Simulation summary

Q: What does PBE+D3(BJ) give for HfZrCl4F4 (space group P2)?
A: The average volume per atom is 22 Å³/atom.

Q: What does DFT (PBE) give for V2Se5 (space group I4/mmm, #139) (at 2 GPa)?
A: The average volume per atom is 33 Å³/atom.

Q: What does PET-MAD-S 1.6+D3(BJ) (machine-learned potential) give for pyrochlore lanthanum dititanate?
A: The average volume per atom is 13 Å³/atom.
Experimentally, La2Ti2O7 (P21) has a volume of 12.65 Å³/atom (diffraction).

Q: What does GFN1-xTB (tight binding) give for tungsten disulfide (space group P6_3/mmc, #194) (-1% uniaxial strain along [11-20])?
A: The average volume per atom is 17 Å³/atom.
When unstrained WS2 (P63/mmc) is measured, the volume is 17.68 Å³/atom (diffraction).

Q: What does DFT (PBEsol) give for PtPd3Ge4 (space group Pm, #6) (-1% biaxial strain in the (001) plane)?
A: The average volume per atom is 16 Å³/atom.

Task: estimate the DFT (PBEsol) result for silver chromium disulfide (space group R3m, #160).
Answer: average volume per atom 17 Å³/atom
Measurements on AgCrS2 (R3m) find a volume of 18.11 Å³/atom (diffraction).

Q: What does DFT (PBE) give for ordered Sn0.5Si0.5O2 (space group P2, #3)?
A: The average volume per atom is 16 Å³/atom.

Q: What does r2SCAN meta-GGA give for ScTaO4 (space group Pmn21)?
A: The average volume per atom is 19 Å³/atom.

Q: What does PET-MAD-S 1.6 (machine-learned potential) give for Pb3C2Ge (space group I-4m2)?
A: The average volume per atom is 23 Å³/atom.

Task: estimate the GFN1-xTB (tight binding) result for AgCuCl2 (space group R-3m, #166).
Answer: average volume per atom 19 Å³/atom

Q: What does DFT-LDA give for Al3NPAs (space group P3m1, #156)?
A: The average volume per atom is 17 Å³/atom.

Q: What does DFT (PBEsol) give for ordered Si0.5Sn0.5 (space group R3m, #160)?
A: The average volume per atom is 27 Å³/atom.